crystal & space group & case & theory & remark & result & experiment \\
\hline
Ni3C & R-3c & O substituting for C, 1 in 8 & r2SCAN & - & unit-cell parameter a 4.564 Å; lattice parameter c 12.82 Å; average distance from the dopant site to its 6 nearest neighbors 1.925 Å; ΔV$_{atom}$/V$_{atom}$ 0.610 % & - \\
AuAsTe$_4$(010) & C2/m, #12 & 6.3 Å film & r2SCAN & - & EA 4.96 eV & - \\
rock-salt ScSe & Fm-3m & Na substituting for Sc, 1 in 16 & BEEF-vdW & - & DOS near E$_F$ (about ±0.4 eV) 0.642 states/eV per atom & - \\
Zr$_2$Ag$_3$(110) & I4/mmm, #139 & 7.1 Å film & HSE03 & - & WF 3.91 eV & - \\
RaPdO2 & Cmcm & N substituting for O, 1 in 16 & DD-r²SCANH & - & calculated widest gap in the density of states around E$_F$ 2.282 eV; calculated energy of the lowest unoccupied state relative to the highest occupied state 2.282 eV; total magnetic moment per cell 1 μB; largest on-site spin moment 0.661 μB & - \\
Mg$_2$SiSe$_4$ & Fd$\bar{3}$m, #227 & - & PBEsol+D3 & - & calculated band gap E$_g$ 0.15 eV & - \\
TiNb$_2$Ru$_3$(110) & P4/mmm, #123 & 6.4 Å film & PET-MAD-S 1.6 (machine-learned potential) & - & surface energy σ 2.39 J/m^2 & - \\
KCd$_2$F$_5$ & Immm, #71 & - & HSE06 & - & unit-cell parameter a 3.531 Å; lattice constant b 5.706 Å; lattice parameter c 11.91 Å; mass per unit volume 4.968 g/cm3; mean nearest-neighbour (NN) spacing 2.329 Å; minimum nearest-neighbour distance 2.180 Å & - \\
Sc$_2$PAs & R$\bar{3}$m, #166 & neutral $\mathrm{V_{P}}$, 28-atom cell, from the pure elements & TM & doubtful: it includes the strain energy of another functional's geometry & ΔE$_f$ 3.28 eV & - \\
Mn2Ag2AlS6 & - & (010) film, about 10 Å thick (on the ordered crystal's own axes), with O for the outermost S & r2SCAN & - & net spin moment 0.62 μB/atom & - \\
Cd$_3$ZnHg$_2$O$_6$ & C2/m, #12 & - & r2SCAN & - & volume per atom 14.5 Å3/atom & - \\
BaCo$_6$As$_4$(101) & I4/mmm, #139 & 3.7 Å film & r2SCAN & doubtful & WF 4.20 eV & - \\
V$_3$WAl$_2$C$_2$ & P3m1, #156 & neutral vanadium antisite on the Al site (next to 6 Al, 3 V and 3 W), 32-atom cell & PBEsol & - & DOS near E$_F$ (about ±0.4 eV) 0.576 states/eV per atom & - \\
Nb$_4$N$_5$ & I4/m, #87 & $\mathrm{O_{N}}$ (5-fold site), 1 in 20 & MS-B86bl & - & DOS near E$_F$ (about ±0.4 eV) 0.246 states/eV per atom & - \\
Mg$_2$Sc$_6$O(111) & Fm$\bar{3}$m, #225 & 20.8 Å film & HSE06 & - & DOS near E$_F$ (about ±0.2 eV) 0.650 states/eV per atom & - \\
L21 VRu$_2$Ga(110) & - & 8.4 Å film & LDA & - & WF 4.93 eV & - \\
Ag2CO3 & P21/m & Co substituting for C, 1 in 6 & r2SCAN & doubtful: the moment doesn't fit the electron count, so bands are partly filled on this k-mesh & total magnetic moment per cell 4 μB; largest on-site spin moment 2.723 μB & - \\
Hf$_2$Ti$_4$In$_3$(100) & C2/m, #12 & 13.8 Å film & HSEsol & - & calculated band gap E$_g$ 0.00 eV & - \\
chalcopyrite cadmium silicon phosphide & - & $\mathrm{Mo_{Cd}}$, 1 in 10 & PBEsol & - & calculated widest gap in the density of states around E$_F$ 0.535 eV; calculated energy of the lowest unoccupied state relative to the highest occupied state 0.535 eV & undoped CdSiP2 (I-42d): band gap = 2.2 eV \\
ScPt12Sn3 & P4/mmm & neutral Sc-on-Sn antisite (site 1 of 2), 32-atom cell, from the pure elements & PBEsol & - & ΔE$_f$ -2.66 eV & - \\
InGaAs2 & P-4m2 & neutral Ga-on-In antisite, 32-atom cell, from the pure elements & HSE06 & doubtful: it includes the strain energy of another functional's geometry & ΔE$_f$ -0.22 eV & - \\
Cd$_4$HgS$_2$Se$_3$(11$\bar{2}$0) & R3m, #160 & 8.5 Å film & HSE12 & - & EA 4.08 eV & - \\
Sc5IrNi4 & P4/mmm & (101) surface, 9.2 Å film & PBEsol & - & DOS near E$_F$ (about ±0.2 eV) 0.709 states/eV per atom & - \\
TiNiSnS$_3$ & P2$_1$/m, #11 & - & HSE06 & doubtful: it includes the strain energy of another functional's geometry & heat of formation -0.85 eV atom⁻¹ & - \\